Relaxed structures from a DFT study of Re on C's site in Si2CN4 (Aea2)

They can include metastable forms and reference structures, such as a clean host or a free molecule. Learned potentials proposed many of the starting structures, and made any amorphous part.

A periodic cell (C11N48ReSi24, charge -4, net moment 1 μB), relaxed in HSE06 with forces of up to 0.51 eV/Å left:
84
Lattice="10.9346 0 0 5.4673 -6.963 -7.2743 5.4673 6.963 -7.2743" pbc="T T T"
Re 20.717 -0.007 -14.475
C 16.359 0.083 -14.309
C 19.535 0.019 -12.653
N 19.311 -1.146 -12.126
N 19.151 1.137 -12.131
N 13.873 -1.135 -11.827
C 13.739 0.061 -11.831
N 13.619 1.262 -11.773
Si 7.669 -4.241 -9.755
Si 8.588 4.289 -9.761
Si 13.149 -4.264 -9.658
Si 15.884 -2.866 -9.7
Si 10.396 -2.8 -9.704
Si 16.997 2.746 -9.722
Si 11.411 2.931 -9.686
Si 14.265 4.283 -9.593
N 16.092 -1.197 -9.498
N 10.676 -1.115 -9.451
C 16.448 -0.056 -9.476
C 10.856 0.076 -9.491
N 11.046 1.265 -9.48
N 16.78 1.09 -9.387
N 10.178 3.914 -8.955
N 11.65 -3.707 -8.932
N 17.159 -3.682 -8.909
N 8.932 -3.284 -8.92
N 14.395 -3.27 -8.928
N 7.537 3.163 -8.924
N 12.93 3.318 -8.945
N 15.714 3.585 -8.941
Si 8.769 -2.835 -7.263
Si 14.225 -2.811 -7.282
N 13.243 1.134 -7.271
Si 7.728 2.788 -7.268
Si 13.068 2.82 -7.297
Si 15.908 3.927 -7.26
Si 10.379 4.212 -7.261
Si 6.013 -4.053 -7.25
Si 11.466 -4.05 -7.249
C 13.552 -0.016 -7.195
N 8.294 -1.204 -7.117
N 13.854 -1.171 -7.112
C 8.297 -0.004 -7.092
N 11.046 -5.69 -7.025
N 5.353 -5.589 -7.034
N 8.29 1.195 -7.041
N 10.725 5.856 -6.987
N 5.351 5.509 -6.887
N 7.549 -3.771 -6.467
N 12.988 -3.719 -6.534
N 10.283 -3.065 -6.457
N 15.762 -3.016 -6.51
N 6.196 2.947 -6.505
N 11.586 3.212 -6.508
N 14.399 3.522 -6.507
N 8.867 3.84 -6.498
Si 13.206 -4.265 -4.887
Si 14.213 4.21 -4.911
Si 7.748 -4.047 -4.771
Si 4.925 -2.792 -4.814
Si 11.516 2.736 -4.799
Si 6.013 2.801 -4.804
Si 8.738 4.154 -4.809
Si 10.552 -2.641 -4.735
C 5.429 0.015 -4.472
N 11.298 1.137 -4.48
N 5.582 1.201 -4.459
N 5.267 -1.172 -4.446
N 11.087 -1.158 -4.331
N 11.65 -3.914 -4.129
N 6.19 -3.725 -4.088
N 3.452 -3.252 -4.1
N 7.523 3.185 -4.06
N 12.995 3.318 -4.097
N 10.243 3.732 -4.09
N 4.804 3.816 -4.106
N 8.929 -2.994 -4.038
C 11.648 -0.021 -3.989
C 12.869 -0.046 -2.88
N 2.414 -1.214 -2.56
N 2.373 1.085 -2.384
N 7.875 1.031 -2.28
N 8.753 -1.11 -1.594
C 8.527 0.213 -1.529

A periodic cell (C11N48ReSi24, charge +2, net moment 1 μB), relaxed in DD-RSH-CAM with forces of up to 0.31 eV/Å left:
84
Lattice="10.9346 0 0 5.4673 -6.963 -7.2743 5.4673 6.963 -7.2743" pbc="T T T"
C 16.368 0.041 -14.334
N 19.689 -0.963 -12.659
C 19.244 0.124 -12.207
N 13.825 -1.137 -11.884
N 18.891 1.194 -11.917
C 13.694 0.049 -11.849
N 13.562 1.236 -11.766
Si 7.689 -4.098 -9.711
Si 13.106 -4.08 -9.675
Si 10.388 -2.76 -9.681
Si 15.866 -2.843 -9.674
Si 16.988 2.735 -9.724
Si 11.438 2.87 -9.672
Si 8.701 4.185 -9.662
N 16.765 1.082 -9.596
Si 14.253 4.139 -9.598
N 10.631 -1.102 -9.504
C 16.46 -0.066 -9.511
C 10.902 0.062 -9.474
N 16.173 -1.215 -9.396
N 11.159 1.224 -9.417
N 17.105 -3.791 -8.928
N 11.624 -3.698 -8.91
N 14.379 -3.266 -8.897
N 8.906 -3.194 -8.911
N 7.506 3.181 -8.91
N 12.936 3.312 -8.909
N 15.704 3.542 -8.922
N 10.214 3.817 -8.917
Si 5.946 -4.138 -7.259
Si 14.195 -2.803 -7.252
Si 7.757 2.72 -7.259
Si 13.088 2.798 -7.277
Si 15.951 3.734 -7.267
Si 10.375 4.192 -7.25
Si 11.43 -4.103 -7.241
Si 8.686 -2.861 -7.239
N 5.654 5.403 -7.175
N 11.153 -5.755 -7.069
N 16.169 -5.786 -7.145
N 13.812 -1.18 -7.082
C 8.264 -0.064 -7.066
C 13.611 -0.009 -7.125
N 8.266 1.127 -7.118
N 13.404 1.164 -7.136
Re 15.409 6.597 -7.128
N 8.27 -1.252 -6.972
N 10.685 5.835 -7.009
N 7.468 -3.856 -6.486
N 12.957 -3.746 -6.5
N 10.198 -3.181 -6.463
N 15.697 -3.16 -6.482
N 6.212 2.878 -6.466
N 11.635 3.272 -6.501
N 14.417 3.628 -6.532
N 8.882 3.772 -6.487
Si 14.268 4.176 -4.926
Si 7.667 -4.116 -4.783
Si 13.103 -4.036 -4.833
Si 4.93 -2.792 -4.815
Si 10.382 -2.72 -4.814
Si 6.011 2.753 -4.763
Si 11.481 2.908 -4.836
Si 8.719 4.186 -4.829
N 5.268 -1.161 -4.574
N 10.741 -1.083 -4.609
C 11.003 0.084 -4.624
N 11.267 1.248 -4.59
C 5.449 0.008 -4.481
N 5.633 1.18 -4.325
N 6.146 -3.749 -4.066
N 11.612 -3.708 -4.076
N 3.421 -3.184 -4.062
N 7.509 3.213 -4.057
N 12.972 3.433 -4.08
N 4.793 3.829 -4.103
N 10.223 3.795 -4.072
N 8.859 -3.042 -4.025
N 2.575 1.218 -2.369
C 2.715 0.036 -2.293
N 2.851 -1.147 -2.191
N 7.93 1.138 -2.226
C 8.314 0.063 -1.995
N 8.804 -1.034 -1.601

A periodic cell (C11N48ReSi24, charge +1), relaxed in DD-RSH-CAM with forces of up to 0.12 eV/Å left:
84
Lattice="10.9346 0 0 5.4673 -6.963 -7.2743 5.4673 6.963 -7.2743" pbc="T T T"
C 16.41 -0.01 -14.364
N 13.485 1.197 -11.966
N 13.88 -1.154 -11.888
C 19.111 -0.053 -11.896
C 13.679 0.021 -11.944
N 18.958 1.128 -11.906
N 19.25 -1.239 -11.834
Si 13.145 -4.161 -9.688
Si 7.61 -4.148 -9.651
Si 10.405 -2.857 -9.685
Si 15.833 -2.792 -9.685
Si 11.481 2.773 -9.697
Si 16.942 2.789 -9.7
Si 8.772 4.037 -9.696
Si 14.197 4.124 -9.689
C 10.922 -0.042 -9.499
C 16.425 -0.007 -9.47
N 11.172 1.124 -9.509
N 16.709 1.147 -9.456
N 10.666 -1.207 -9.448
N 16.148 -1.164 -9.437
N 11.64 -3.784 -8.929
N 17.079 -3.701 -8.891
N 8.912 -3.327 -8.913
N 14.357 -3.209 -8.913
N 12.962 3.192 -8.929
N 7.487 3.253 -8.911
N 10.24 3.693 -8.916
N 15.682 3.671 -8.94
N 16.346 5.754 -7.371
Si 11.476 -4.163 -7.261
Si 8.779 -2.796 -7.268
Si 14.145 -2.766 -7.264
Si 13.149 2.835 -7.26
Si 10.424 4.131 -7.258
Si 15.891 4.083 -7.292
Si 5.988 -3.889 -7.187
N 8.474 -1.145 -7.169
Si 7.69 2.831 -7.246
N 13.656 -1.166 -7.097
C 8.26 0.026 -7.136
C 13.587 0.023 -7.076
N 8.05 1.197 -7.072
N 10.766 5.775 -7.12
N 11.104 -5.794 -7.032
N 13.506 1.209 -7.005
N 5.585 -5.538 -6.779
N 12.985 -3.791 -6.505
N 7.509 -3.631 -6.475
N 10.259 -3.202 -6.5
N 15.678 -2.98 -6.488
N 6.183 3.193 -6.493
N 11.653 3.211 -6.483
N 8.914 3.782 -6.5
N 14.386 3.783 -6.503
Si 13.144 -4.199 -4.849
Si 7.674 -4.121 -4.836
Si 4.929 -2.77 -4.792
Si 10.42 -2.838 -4.828
Si 6.016 2.819 -4.829
Si 11.452 2.795 -4.832
Si 14.2 4.112 -4.82
Si 8.738 4.167 -4.832
N 10.79 -1.203 -4.568
C 5.458 0.015 -4.553
C 10.92 -0.02 -4.637
N 5.671 1.182 -4.604
N 11.062 1.164 -4.637
N 5.23 -1.152 -4.442
N 11.646 -3.796 -4.088
N 6.167 -3.748 -4.08
N 3.433 -3.248 -4.077
N 8.912 -3.206 -4.078
N 12.985 3.098 -4.056
N 7.511 3.217 -4.075
N 4.772 3.74 -4.075
N 10.243 3.765 -4.07
N 3.06 -1.173 -2.286
N 8.412 -1.194 -2.191
C 2.654 -0.09 -2.195
C 8.209 -0.019 -2.222
N 8.009 1.156 -2.221
N 2.045 0.992 -1.975
Re 0.558 0.273 -0.663

A periodic cell (C11N48ReSi24, net moment 1 μB), relaxed in DD-RSH-CAM with forces of up to 0.29 eV/Å left:
84
Lattice="10.9346 0 0 5.4673 -6.963 -7.2743 5.4673 6.963 -7.2743" pbc="T T T"
C 16.38 0.017 -14.355
Re 10.41 -0.108 -13.263
C 19.475 0.155 -12.344
N 19.895 -1.051 -12.054
N 13.883 -1.14 -11.869
C 13.705 0.04 -11.893
N 18.748 1.066 -11.946
N 13.515 1.218 -11.872
Si 13.157 -4.165 -9.693
Si 7.681 -4.126 -9.68
Si 10.429 -2.839 -9.69
Si 15.882 -2.85 -9.672
Si 11.43 2.827 -9.71
Si 16.928 2.766 -9.715
Si 8.695 4.137 -9.707
Si 14.178 4.123 -9.693
N 11.064 1.174 -9.567
N 10.796 -1.196 -9.486
N 16.254 -1.223 -9.45
C 10.931 -0.012 -9.532
C 16.453 -0.049 -9.491
N 16.651 1.123 -9.48
N 15.649 3.623 -8.954
N 11.652 -3.778 -8.936
N 17.103 -3.804 -8.897
N 8.921 -3.193 -8.925
N 14.376 -3.22 -8.929
N 7.473 3.206 -8.935
N 12.926 3.198 -8.94
N 10.201 3.761 -8.938
Si 11.466 -4.141 -7.269
Si 8.769 -2.777 -7.265
Si 14.178 -2.81 -7.274
Si 7.679 2.834 -7.272
Si 13.075 2.791 -7.276
Si 15.816 3.976 -7.299
Si 10.382 4.167 -7.275
Si 6.009 -4.055 -7.195
N 16.051 5.651 -7.175
N 11.055 -5.764 -7.051
N 13.73 -1.201 -7.082
N 8.431 -1.139 -7.072
C 8.263 0.039 -7.083
C 13.556 -0.026 -7.109
N 13.365 1.148 -7.098
N 8.104 1.219 -7.052
N 10.767 5.797 -7.072
N 5.637 -5.611 -6.602
N 12.977 -3.79 -6.524
N 7.533 -3.686 -6.496
N 10.266 -3.161 -6.507
N 15.701 -3.064 -6.52
N 6.161 3.138 -6.511
N 11.599 3.216 -6.503
N 14.336 3.648 -6.485
N 8.878 3.815 -6.506
Si 13.11 -4.208 -4.866
Si 7.675 -4.109 -4.842
Si 4.898 -2.8 -4.83
Si 10.415 -2.788 -4.832
Si 6.034 2.777 -4.834
Si 11.478 2.855 -4.829
Si 8.736 4.176 -4.83
Si 14.266 4.158 -4.844
N 10.762 -1.144 -4.605
C 5.455 -0.015 -4.58
C 10.992 0.027 -4.617
N 5.769 1.133 -4.598
N 11.229 1.197 -4.59
N 5.14 -1.162 -4.513
N 11.623 -3.771 -4.095
N 6.162 -3.722 -4.092
N 3.417 -3.284 -4.084
N 8.898 -3.164 -4.091
N 7.519 3.213 -4.082
N 12.961 3.343 -4.056
N 4.792 3.691 -4.069
N 10.231 3.759 -4.072
N 2.881 -1.177 -2.258
C 2.731 0.006 -2.284
N 2.59 1.192 -2.285
N 8.402 -1.199 -2.162
C 8.223 -0.021 -2.212
N 8.04 1.158 -2.221

A periodic cell (C11N48ReSi24, charge -1), relaxed in DD-RSH-CAM with forces of up to 0.11 eV/Å left:
84
Lattice="10.9346 0 0 5.4673 -6.963 -7.2743 5.4673 6.963 -7.2743" pbc="T T T"
C 16.374 0.015 -14.363
Re 10.301 -0.04 -13.376
C 19.509 0.216 -12.376
N 19.85 -1.059 -12.141
N 13.901 -1.131 -11.859
C 13.704 0.046 -11.901
N 18.681 1.028 -11.851
N 13.53 1.225 -11.888
Si 13.161 -4.159 -9.689
Si 7.683 -4.116 -9.692
Si 10.431 -2.842 -9.701
Si 15.88 -2.831 -9.678
Si 11.428 2.82 -9.712
Si 16.922 2.778 -9.708
Si 8.692 4.135 -9.712
Si 14.179 4.125 -9.683
N 10.786 -1.197 -9.494
N 16.23 -1.202 -9.463
C 10.928 -0.014 -9.541
C 16.43 -0.028 -9.484
N 11.074 1.171 -9.547
N 16.616 1.144 -9.438
N 11.658 -3.771 -8.93
N 17.115 -3.761 -8.912
N 8.93 -3.202 -8.924
N 14.38 -3.218 -8.923
N 7.471 3.209 -8.929
N 12.923 3.197 -8.939
N 15.648 3.637 -8.948
N 10.198 3.758 -8.938
Si 11.478 -4.145 -7.262
Si 8.777 -2.784 -7.266
Si 14.176 -2.821 -7.26
Si 7.68 2.822 -7.27
Si 13.08 2.789 -7.274
Si 15.839 3.967 -7.279
Si 10.377 4.163 -7.275
Si 6.01 -4.035 -7.212
N 11.045 -5.766 -7.072
N 13.694 -1.215 -7.079
N 8.455 -1.142 -7.082
C 8.307 0.038 -7.101
C 13.527 -0.039 -7.112
N 13.337 1.134 -7.109
N 8.176 1.22 -7.078
N 10.757 5.795 -7.077
N 5.343 5.555 -7.049
N 5.62 -5.586 -6.725
N 12.987 -3.817 -6.511
N 7.531 -3.665 -6.493
N 10.272 -3.167 -6.501
N 15.71 -3.025 -6.519
N 6.156 3.041 -6.51
N 11.597 3.216 -6.506
N 14.344 3.624 -6.49
N 8.871 3.817 -6.505
Si 14.265 4.194 -4.861
Si 13.109 -4.271 -4.841
Si 7.672 -4.106 -4.845
Si 4.889 -2.803 -4.825
Si 10.417 -2.791 -4.826
Si 6.03 2.764 -4.824
Si 11.48 2.864 -4.829
Si 8.729 4.186 -4.831
N 10.749 -1.138 -4.612
C 10.981 0.032 -4.621
N 11.216 1.203 -4.594
N 5.138 -1.168 -4.479
C 5.467 -0.025 -4.531
N 5.798 1.119 -4.529
N 11.621 -3.761 -4.083
N 6.159 -3.726 -4.093
N 3.411 -3.285 -4.084
N 8.895 -3.158 -4.086
N 7.519 3.219 -4.078
N 12.963 3.337 -4.066
N 4.782 3.672 -4.069
N 10.227 3.766 -4.075
N 2.882 -1.174 -2.263
C 2.72 0.008 -2.284
N 2.574 1.194 -2.288
N 8.392 -1.196 -2.158
C 8.226 -0.016 -2.205
N 8.047 1.163 -2.227

A periodic cell (C11N48ReSi24, charge -2, net moment 1 μB), relaxed in DD-RSH-CAM with forces of up to 0.14 eV/Å left:
84
Lattice="10.9346 0 0 5.4673 -6.963 -7.2743 5.4673 6.963 -7.2743" pbc="T T T"
Re 12.118 0.019 -14.484
C 16.424 -0.041 -14.351
C 13.309 -0.001 -12.629
N 13.696 -1.128 -12.133
N 13.508 1.166 -12.102
N 19.255 -1.229 -11.861
C 19.116 -0.04 -11.896
N 18.958 1.144 -11.881
Si 13.153 -4.15 -9.708
Si 10.408 -2.852 -9.698
Si 15.824 -2.754 -9.723
Si 11.449 2.807 -9.713
Si 16.95 2.83 -9.694
Si 14.191 4.113 -9.702
Si 8.715 4.277 -9.672
Si 7.621 -4.249 -9.593
N 10.75 -1.202 -9.513
N 16.012 -1.094 -9.479
C 10.944 -0.025 -9.519
C 16.356 0.043 -9.505
N 11.124 1.154 -9.471
N 16.714 1.177 -9.471
N 11.647 -3.784 -8.932
N 17.091 -3.591 -8.944
N 8.919 -3.263 -8.94
N 14.354 -3.204 -8.927
N 12.944 3.207 -8.927
N 7.487 3.269 -8.93
N 15.671 3.688 -8.927
N 10.229 3.753 -8.945
Si 11.484 -4.186 -7.265
Si 5.976 -3.939 -7.263
Si 8.781 -2.803 -7.288
Si 14.156 -2.791 -7.267
Si 7.679 2.806 -7.291
Si 13.129 2.828 -7.261
Si 15.913 4.048 -7.255
Si 10.398 4.111 -7.277
N 8.648 -1.129 -7.152
C 8.342 0.019 -7.171
N 8.06 1.171 -7.16
N 11.164 -5.829 -7.07
N 13.635 -1.186 -7.106
C 13.573 0.003 -7.101
N 13.496 1.191 -7.054
N 5.637 5.582 -7.08
N 10.776 5.747 -7.048
N 5.616 -5.521 -6.916
N 12.985 -3.801 -6.499
N 7.473 -3.529 -6.5
N 10.255 -3.251 -6.504
N 15.672 -2.989 -6.506
N 6.155 3.023 -6.503
N 11.633 3.187 -6.485
N 8.909 3.715 -6.531
N 14.372 3.75 -6.493
Si 7.659 -4.195 -4.907
Si 8.667 4.268 -4.899
Si 13.16 -4.16 -4.822
Si 10.392 -2.852 -4.838
Si 4.927 -2.789 -4.814
Si 6.018 2.784 -4.816
Si 11.429 2.814 -4.81
Si 14.178 4.088 -4.809
N 10.732 -1.195 -4.643
C 10.885 -0.012 -4.639
N 11.023 1.175 -4.605
N 5.328 -1.176 -4.518
C 5.489 -0.002 -4.51
N 5.674 1.175 -4.457
N 6.156 -3.769 -4.098
N 11.643 -3.77 -4.088
N 3.423 -3.185 -4.066
N 8.891 -3.228 -4.088
N 7.512 3.22 -4.087
N 4.769 3.738 -4.09
N 10.206 3.825 -4.114
N 12.971 3.085 -4.041
N 3.028 -1.03 -2.302
N 8.426 -1.191 -2.194
C 8.231 -0.014 -2.229
N 8.034 1.163 -2.236
C 2.412 -0.183 -1.569
N 2.206 1.132 -1.65

A periodic cell (C11N48ReSi24, charge -3), relaxed in DD-RSH-CAM with forces of up to 0.56 eV/Å left:
84
Lattice="10.9346 0 0 5.4673 -6.963 -7.2743 5.4673 6.963 -7.2743" pbc="T T T"
Re 12.053 -0.041 -14.334
C 16.43 -0.035 -14.339
C 13.346 -0.004 -12.672
N 13.755 -1.105 -12.074
N 13.53 1.172 -12.09
N 19.321 -1.194 -11.914
C 19.155 -0.01 -11.915
N 18.98 1.171 -11.868
Si 13.153 -4.156 -9.705
Si 10.418 -2.84 -9.7
Si 15.836 -2.783 -9.715
Si 11.436 2.822 -9.716
Si 16.944 2.799 -9.695
Si 14.192 4.102 -9.692
Si 7.677 -4.24 -9.617
Si 8.679 4.314 -9.607
N 10.806 -1.197 -9.518
N 16.027 -1.128 -9.458
C 10.97 -0.016 -9.53
C 16.347 0.012 -9.512
N 16.688 1.149 -9.5
N 11.119 1.166 -9.483
N 11.651 -3.782 -8.925
N 17.113 -3.604 -8.948
N 8.924 -3.176 -8.945
N 14.361 -3.225 -8.919
N 7.478 3.206 -8.932
N 12.931 3.212 -8.926
N 15.658 3.634 -8.924
N 10.22 3.754 -8.939
Si 11.484 -4.183 -7.257
Si 5.996 -3.944 -7.272
Si 8.779 -2.801 -7.283
Si 14.171 -2.81 -7.262
Si 7.676 2.793 -7.283
Si 13.107 2.819 -7.263
Si 10.374 4.125 -7.277
Si 15.907 3.987 -7.249
N 13.668 -1.198 -7.103
N 8.636 -1.136 -7.075
C 8.375 0.02 -7.127
C 13.565 -0.013 -7.11
N 8.146 1.181 -7.142
N 13.447 1.172 -7.079
N 5.611 5.487 -7.07
N 11.178 -5.824 -7.044
N 5.617 -5.538 -7.027
N 10.802 5.751 -7.043
N 12.985 -3.793 -6.485
N 7.477 -3.54 -6.5
N 10.259 -3.242 -6.501
N 15.679 -3.016 -6.487
N 6.14 2.936 -6.501
N 11.616 3.191 -6.494
N 8.888 3.728 -6.524
N 14.363 3.704 -6.49
Si 7.671 -4.212 -4.902
Si 8.672 4.29 -4.887
Si 13.157 -4.134 -4.802
Si 4.908 -2.785 -4.792
Si 10.386 -2.841 -4.833
Si 6.027 2.77 -4.805
Si 11.438 2.834 -4.813
Si 14.19 4.101 -4.82
N 10.748 -1.188 -4.638
C 10.914 -0.004 -4.635
N 11.065 1.179 -4.613
N 5.275 -1.164 -4.508
C 5.478 0.003 -4.469
N 5.709 1.167 -4.392
N 6.15 -3.758 -4.1
N 11.631 -3.767 -4.082
N 8.885 -3.209 -4.083
N 7.515 3.221 -4.08
N 12.958 3.164 -4.055
N 4.779 3.739 -4.094
N 10.205 3.809 -4.103
N 3.399 -3.142 -4.037
N 8.439 -1.196 -2.179
C 8.243 -0.02 -2.216
N 8.04 1.156 -2.227
N 2.927 -1.097 -1.981
N 2.534 1.179 -1.981
C 2.407 -0.018 -1.437

A periodic cell (C11N48ReSi24, charge -4, net moment 1 μB), relaxed in DD-RSH-CAM with forces of up to 0.11 eV/Å left:
84
Lattice="10.9346 0 0 5.4673 -6.963 -7.2743 5.4673 6.963 -7.2743" pbc="T T T"
Re 20.732 -0.01 -14.502
C 16.368 0.07 -14.325
C 19.539 0.019 -12.654
N 19.138 1.134 -12.16
N 19.35 -1.141 -12.125
N 13.891 -1.128 -11.853
C 13.731 0.058 -11.859
N 13.586 1.248 -11.812
Si 8.582 4.29 -9.761
Si 7.659 -4.234 -9.747
Si 15.881 -2.855 -9.692
Si 10.393 -2.807 -9.693
Si 16.99 2.75 -9.713
Si 11.409 2.92 -9.678
Si 13.154 -4.248 -9.646
Si 14.262 4.275 -9.582
N 16.097 -1.186 -9.513
N 10.678 -1.117 -9.473
C 16.448 -0.05 -9.494
C 10.867 0.065 -9.506
N 11.068 1.246 -9.495
N 16.776 1.09 -9.415
N 11.652 -3.702 -8.919
N 17.156 -3.664 -8.899
N 8.932 -3.291 -8.906
N 14.396 -3.255 -8.913
N 7.519 3.185 -8.911
N 12.922 3.318 -8.929
N 15.705 3.576 -8.925
N 10.168 3.887 -8.943
Si 8.772 -2.837 -7.251
Si 14.215 -2.799 -7.271
N 13.258 1.137 -7.255
Si 7.72 2.794 -7.262
Si 13.068 2.82 -7.284
Si 10.378 4.201 -7.256
Si 11.467 -4.063 -7.242
Si 5.999 -4.039 -7.244
C 13.559 -0.008 -7.189
Si 15.894 3.923 -7.249
N 5.345 -5.577 -7.051
N 8.351 -1.194 -7.117
N 13.858 -1.157 -7.118
C 8.298 -0.004 -7.103
N 8.235 1.185 -7.066
N 11.077 -5.714 -7.04
N 10.713 5.853 -7.013
N 5.325 5.504 -6.901
N 7.532 -3.742 -6.456
N 12.978 -3.706 -6.522
N 15.742 -3.025 -6.493
N 6.2 2.98 -6.487
N 11.59 3.216 -6.495
N 14.391 3.525 -6.491
N 8.876 3.816 -6.483
N 10.276 -3.1 -6.44
Si 13.211 -4.266 -4.885
Si 14.211 4.21 -4.897
Si 7.742 -4.047 -4.769
Si 4.923 -2.791 -4.803
Si 11.517 2.732 -4.788
Si 6.016 2.8 -4.793
Si 8.74 4.153 -4.801
Si 10.556 -2.65 -4.724
N 5.252 -1.164 -4.471
C 5.441 0.011 -4.494
N 11.319 1.129 -4.49
N 5.625 1.184 -4.487
N 11.086 -1.162 -4.343
N 11.667 -3.897 -4.112
N 6.195 -3.709 -4.072
N 3.458 -3.266 -4.087
N 12.984 3.331 -4.083
N 10.237 3.72 -4.075
N 4.793 3.787 -4.087
N 8.937 -3.021 -4.021
C 11.652 -0.03 -4.006
N 7.515 3.206 -4.043
C 12.875 -0.045 -2.894
N 2.442 -1.201 -2.581
N 2.342 1.093 -2.402
N 7.887 1.053 -2.266
N 8.748 -1.102 -1.617
C 8.532 0.214 -1.547

A periodic cell (C11N48ReSi24, charge -5), relaxed in DD-RSH-CAM with forces of up to 0.22 eV/Å left:
84
Lattice="10.9346 0 0 5.4673 -6.963 -7.2743 5.4673 6.963 -7.2743" pbc="T T T"
Re 20.802 0.035 -14.37
C 16.363 0.075 -14.321
C 19.512 0.023 -12.709
N 19.334 -1.146 -12.128
N 19.092 1.111 -12.117
C 13.707 0.033 -11.878
N 13.553 1.221 -11.857
N 13.868 -1.153 -11.847
Si 8.584 4.292 -9.771
Si 7.662 -4.228 -9.749
Si 10.412 -2.825 -9.7
Si 15.892 -2.826 -9.696
Si 16.982 2.776 -9.717
Si 11.403 2.901 -9.687
Si 13.199 -4.282 -9.592
Si 14.208 4.267 -9.604
N 16.129 -1.16 -9.549
N 10.696 -1.137 -9.48
C 10.847 0.05 -9.524
C 16.464 -0.022 -9.509
N 11.012 1.234 -9.517
N 16.773 1.119 -9.405
N 11.669 -3.709 -8.918
N 17.175 -3.619 -8.905
N 8.947 -3.297 -8.91
N 14.408 -3.185 -8.917
N 7.511 3.21 -8.908
N 12.92 3.219 -8.943
N 15.686 3.576 -8.935
N 10.167 3.883 -8.945
Si 8.803 -2.83 -7.257
Si 14.234 -2.783 -7.263
Si 7.711 2.808 -7.264
Si 13.059 2.814 -7.286
Si 15.876 3.919 -7.264
Si 10.377 4.207 -7.258
Si 11.496 -4.069 -7.245
Si 6.017 -3.985 -7.246
N 13.211 1.132 -7.189
N 5.39 -5.498 -7.061
N 8.397 -1.18 -7.137
N 13.853 -1.149 -7.082
C 8.311 0.007 -7.12
C 13.535 -0.007 -7.142
N 8.217 1.194 -7.083
N 11.066 -5.709 -7.026
N 5.338 5.507 -7.011
N 10.686 5.861 -7.013
N 7.551 -3.705 -6.461
N 13.004 -3.703 -6.521
N 10.301 -3.098 -6.451
N 15.769 -2.958 -6.495
N 6.194 2.986 -6.481
N 11.587 3.227 -6.493
N 14.385 3.522 -6.498
N 8.877 3.811 -6.479
Si 13.221 -4.287 -4.882
Si 14.207 4.227 -4.9
Si 7.747 -4.056 -4.784
Si 4.93 -2.786 -4.801
Si 11.521 2.736 -4.788
Si 6.035 2.793 -4.781
Si 8.741 4.13 -4.79
Si 10.557 -2.663 -4.728
C 5.459 0.005 -4.463
N 11.307 1.132 -4.497
N 5.666 1.174 -4.466
N 5.244 -1.163 -4.434
N 11.081 -1.162 -4.355
N 11.68 -3.886 -4.112
N 6.199 -3.716 -4.08
N 3.468 -3.267 -4.091
N 12.995 3.317 -4.089
N 10.247 3.727 -4.073
N 4.804 3.778 -4.095
N 8.958 -3.082 -4.038
C 11.64 -0.03 -4.015
N 7.541 3.164 -4.023
C 12.871 -0.044 -2.905
N 2.448 -1.197 -2.601
N 2.332 1.098 -2.412
N 7.997 1.113 -1.995
N 8.404 -1.168 -1.897
C 8.548 0.061 -1.428

A periodic cell (C11N48ReSi24, charge +3), relaxed in HSE06 with forces of up to 0.21 eV/Å left:
84
Lattice="10.9346 0 0 5.4673 -6.963 -7.2743 5.4673 6.963 -7.2743" pbc="T T T"
C 16.231 0.128 -14.318
N 13.45 -1.017 -12.429
N 19.426 -1.086 -12.022
C 19.206 0.092 -11.962
C 13.535 0.161 -11.96
N 19.005 1.272 -11.866
N 13.561 1.292 -11.67
Si 7.672 -4.088 -9.798
Si 16.9 2.731 -9.753
Si 13.131 -4.128 -9.688
Si 10.393 -2.798 -9.718
Si 15.873 -2.849 -9.684
Si 11.395 2.849 -9.66
Si 8.64 4.128 -9.671
N 16.605 1.085 -9.558
Si 14.18 4.193 -9.623
N 10.686 -1.147 -9.498
C 16.502 -0.103 -9.472
C 10.83 0.045 -9.463
N 10.973 1.237 -9.394
N 16.41 -1.296 -9.344
N 17.087 -3.96 -8.968
N 14.362 -3.166 -8.951
N 10.178 3.899 -8.957
N 11.623 -3.73 -8.943
N 8.887 -3.245 -8.939
N 7.457 3.119 -8.943
N 12.916 3.217 -8.941
N 15.668 3.624 -8.937
Si 6.125 -4.25 -7.273
Si 11.48 -4.051 -7.264
Si 8.748 -2.81 -7.271
Si 14.25 -2.819 -7.274
Si 7.641 2.677 -7.28
Si 13.041 2.809 -7.275
Si 15.853 3.781 -7.267
Si 10.293 4.284 -7.292
N 6.749 -6.134 -7.192
N 8.335 -1.194 -7.068
N 5.867 5.294 -7.084
Re 7.306 6.159 -7.122
N 11.157 -5.719 -7.006
N 14.038 -1.152 -7.004
C 8.33 -0.003 -7.048
C 13.685 0.001 -7.025
N 8.35 1.201 -6.979
N 13.338 1.158 -7.006
N 10.252 5.978 -7.035
N 8.677 3.945 -6.603
N 12.979 -3.697 -6.519
N 15.726 -3.438 -6.513
N 10.247 -3.123 -6.502
N 6.089 2.795 -6.502
N 11.534 3.347 -6.548
N 14.327 3.731 -6.533
N 7.543 -3.754 -6.446
Si 13.112 -4.081 -4.854
Si 4.921 -2.856 -4.863
Si 11.378 2.958 -4.88
Si 8.613 4.208 -4.876
Si 14.191 4.218 -4.887
Si 7.675 -3.973 -4.752
Si 10.411 -2.694 -4.833
N 5.345 -1.232 -4.769
Si 5.95 2.692 -4.777
N 10.818 -1.064 -4.618
C 5.513 -0.064 -4.569
C 10.916 0.134 -4.638
N 11.03 1.331 -4.598
N 5.68 1.1 -4.311
N 6.126 -3.781 -4.062
N 11.596 -3.725 -4.104
N 3.371 -3.065 -4.079
N 8.888 -3.023 -4.051
N 7.454 3.252 -4.09
N 12.887 3.363 -4.129
N 4.736 3.746 -4.116
N 10.143 3.942 -4.132
N 2.675 1.159 -2.612
C 2.654 0.04 -2.28
N 8.054 1.212 -2.182
C 8.259 0.033 -2.106
N 8.479 -1.143 -1.973
N 2.567 -1.131 -1.772
